DFT results

formula	space group	system	theory	remark	top optical phonon [cm-1]	experiment
hexagonal tungsten carbide	P-6m2	+2.25% (10-10) biaxial strain	DFT (PBEsol)	without LO-TO splitting	596	-
VAlN2	P-4m2	-	DFT (PBEsol)	without LO-TO splitting	615	-
ScInN2	P4/nmm	-	SevenNet-0 (machine-learned potential)	without LO-TO splitting	484	-
rock-salt ScAs	Fm-3m	at 5 GPa	PET-OMAD-S (machine-learned potential)	without LO-TO splitting	263	-
trigonal tungsten aluminum nitride (WAlN2)	P3m1	-	PET-OMAD-S (machine-learned potential)	without LO-TO splitting	844	-
gamma-titanium aluminide	-	-	DFT (PBEsol)	without LO-TO splitting	307	-
rhombohedral sodium tantalum nitride (NaTaN2)	R-3m	-	DFT (PBEsol)	without LO-TO splitting	665	-
hexagonal zirconium hafnium carbide (Zr2HfC)	P63/mmc	-	r2SCAN meta-GGA	without LO-TO splitting	534	-
monoclinic Ga2AlP2N	Cm	-	DFT (PBEsol)	without LO-TO splitting	661	-
half-Heusler ScAuSn	F-43m	at 1 GPa	DFT (PBEsol)	without LO-TO splitting	212	-
trigonal TiRhAl2 intermetallic	P3m1	-	PET-MAD-S 1.6 (machine-learned potential)	without LO-TO splitting	348	-
CsCl-type ZrRu	-	-	RPBE	without LO-TO splitting	176	-
HfTiGe2	P4/mmm	-	PET-OMat-S (machine-learned potential)	without LO-TO splitting	249	-
TiMoN2	P-6m2	-	MACE-MPA-0 (machine-learned potential)	without LO-TO splitting	514	-
trigonal AuCuSn2 intermetallic	P-3m1	-	revPBE	without LO-TO splitting	194	-
stannite Cu2ZnGeSe4	I-42m	-	PET-OMAD-S (machine-learned potential)	without LO-TO splitting	258	-
cubic AuY intermetallic	Pm-3m	in the MgY lattice	PET-OMat-S (machine-learned potential)	without LO-TO splitting	34	-
Nowotny–Juza lithium zinc phosphide	-	P = 12 GPa	DFT (PBEsol)	without LO-TO splitting	457	LiZnP (F-43m) at ambient pressure: highest zone-centre phonon 363 cm⁻¹ (Raman scattering)
tetragonal molybdenum titanium nitride (MoTi2N3)	I4/mmm	-	DFT (PBEsol)	without LO-TO splitting	610	-
rutile zinc difluoride	-	-	DFT (PBEsol)	without LO-TO splitting	508	highest zone-centre phonon 522 cm⁻¹ (rutile, B2g Raman)
tetragonal ordered Ga0.5Al0.5N	P4/mmm	-1% [001] uniaxial strain	DFT (PBEsol)	without LO-TO splitting	662	-
tetragonal strontium molybdenum selenide (SrMoSe4)	I41/a	-	PET-OMAD-S (machine-learned potential)	without LO-TO splitting	353	-
rhombohedral Al4C3	R-3m	-	PET-OMat-S (machine-learned potential)	without LO-TO splitting	824	highest zone-centre phonon 864.4 cm⁻¹ (powder, Raman)
AlB2-type ZrB2	P6/mmm	-	PET-OMat-S (machine-learned potential)	without LO-TO splitting	749	-